Simulation summary

ScMn$_{6}$Sn$_{6}$ [#191] by DFT (r2SCAN) → density of states within about 0.4 eV of the Fermi level 0.695 states/eV per atom, spin polarisation near the Fermi level -29.27 %, largest spin moment on one atom 3.155 μB; vs measured: ordered moment = 2.15 μB (powder, for Mn, 2 K, neutron diffraction)